We ran HSE06 on Hg3HfS2Cl6 in P2_1/c, no. 14 and found that its calculated smallest direct gap is 4.07 eV.
When Cs2SbBr5 in Pnma, no. 62 is calculated with HSE06, the calculated smallest direct gap is 2.90 eV.
We ran HSE06 on AgAlSiTe4 in I-4 and found that its calculated smallest direct gap is 2.42 eV and its calculated Eg^SOC is 1.64 eV.
When CrVO5 in P4/n, no. 85 is calculated with r2SCAN+U+rVV10, the calculated smallest direct gap is 0.82 eV.
When InV3O9 in C2/c, no. 15 is calculated with r2SCAN+U, the calculated smallest direct gap is 3.13 eV and the calculated Eg^SOC is 3.10 eV.
We ran r2SCAN on Ti3SnO8 in P2/m, no. 10 and found that its calculated smallest direct gap is 2.26 eV.
We ran HSE06 on Zn2GeS4 in I-4 and found that its calculated smallest direct gap is 3.10 eV.
We ran HSE06 on BaCaPb in Pnma, no. 62 and found that its calculated smallest direct gap is 0.66 eV.
When K3BS3 in P2_1/c, no. 14 is calculated with HSE06, the calculated smallest direct gap is 3.85 eV, the density ρ is 1.94 g cm⁻³ and the energy above the lowest-energy combination of other phases is -93 meV/atom.
We ran HSE06 on Ba2ZnAs2 in Ibam, no. 72 and found that its calculated smallest direct gap is 1.36 eV, its calculated Eg^SOC is 1.14 eV, its density ρ is 5.29 g cm⁻³ and its energy above the lowest-energy combination of other phases is -67 meV/atom.
We ran HSE06 on AgZn2InS4 in I-4, no. 82 and found that its calculated smallest direct gap is 2.10 eV and its calculated Eg^SOC is 2.09 eV. In the lab, Ag0.5In0.5ZnS2 (alloy) shows an optical gap of 1.95 eV (solid solution of ZnS and AgInS2).
When Sr3HoRhO6 in R-3c, no. 167 is calculated with HSE06 (remark: 4f levels left out), the calculated smallest direct gap is 4.18 eV.
When elpasolite Cs2NaScF6 is calculated with HSE06, the calculated smallest direct gap is 9.46 eV.
When Cu2ZnSiTe3S in Cm, no. 8 is calculated with HSE06, the calculated smallest direct gap is 1.31 eV, the density ρ is 5.38 g cm⁻³ and the energy above the lowest-energy combination of other phases is 34 meV/atom.
We ran HSE06 on Ba3ZrF10 in Cmcm and found that its calculated smallest direct gap is 8.28 eV.
We ran HSE06 on Sr3Nb2O8 in R-3m and found that its calculated smallest direct gap is 5.89 eV, its density ρ is 4.67 g cm⁻³ and its energy above the lowest-energy combination of other phases is 50 meV/atom.
We ran HSE06 on Ta2NbO7F in Cmmm and found that its calculated smallest direct gap is 3.86 eV.
When LaPtBr in P2_13, no. 198 is calculated with HSE06, the calculated smallest direct gap is 2.90 eV.
We ran HSE06 on copper aluminum disulfide in R-3m, no. 166 and found that its calculated smallest direct gap is 3.40 eV, its density ρ is 3.45 g cm⁻³ and its energy above the lowest-energy combination of other phases is 107 meV/atom. In the lab, CuAlS2 (chalcopyrite, I-42d) shows a band gap of 3.5 eV and a density of 3.47 g/cm³.
When Cd2ZnSe3 in Imm2, no. 44 is calculated with HSE06, the calculated smallest direct gap is 1.65 eV, the calculated Eg^SOC is 1.53 eV, the density ρ is 5.42 g cm⁻³ and the energy above the lowest-energy combination of other phases is 8 meV/atom. Experimentally, Cd2ZnSe3 (alloy, P63mc) has a band gap of 1.99 eV (295 K, photoluminescence).
We ran HSE06 on cesium lead fluoride in R3c, no. 161 and found that its calculated smallest direct gap is 4.79 eV.
We ran HSE06 on BiTeO4 in Cc, no. 9 and found that its calculated smallest direct gap is 3.90 eV.
When NdAgO2 in R-3m, no. 166 is calculated with HSE06 (remark: 4f levels left out), the calculated smallest direct gap is 4.21 eV and the calculated Eg^SOC is 3.91 eV.
When Cu4TiTe4 in P-43m is calculated with HSE06, the calculated smallest direct gap is 1.73 eV.
We ran r2SCAN+U on Cu2VO3(AsO4) in Cm, no. 8 and found that its calculated smallest direct gap is 2.24 eV and its calculated Eg^SOC is 2.15 eV.
We ran HSE06 on Ag2HgGeS4 in Pc, no. 7 and found that its calculated smallest direct gap is 1.54 eV and its calculated Eg^SOC is 1.53 eV.
When orthorhombic Cu3AsS4 is calculated with HSE06, the calculated smallest direct gap is 1.29 eV, the calculated Eg^SOC is 1.29 eV, the density ρ is 4.43 g cm⁻³ and the energy above the lowest-energy combination of other phases is -34 meV/atom. Experimentally, it has a smallest direct gap of 1.44 eV (optical and photocurrent spectra), a band gap of 1.24 eV and a density of 4.5 g/cm³ (enargite).
We ran r2SCAN+U on Sr3GaWO7 in I4mm, no. 107 and found that its calculated smallest direct gap is 1.15 eV.
When SrGa2As2O7 in R32 is calculated with HSE06, the calculated smallest direct gap is 5.53 eV, the calculated Eg^SOC is 5.39 eV, the density ρ is 4.15 g cm⁻³ and the energy above the lowest-energy combination of other phases is -5 meV/atom.
We ran r2SCAN+U on AgTiF6 in P-1, no. 2 and found that its calculated smallest direct gap is 1.08 eV and its calculated Eg^SOC is 1.04 eV.
When InGeTe3 in R-3, no. 148 is calculated with HSE06, the calculated smallest direct gap is 1.10 eV.
When Li2Mg2Si5O13 in P-1, no. 2 is calculated with r2SCAN, the calculated smallest direct gap is 5.34 eV.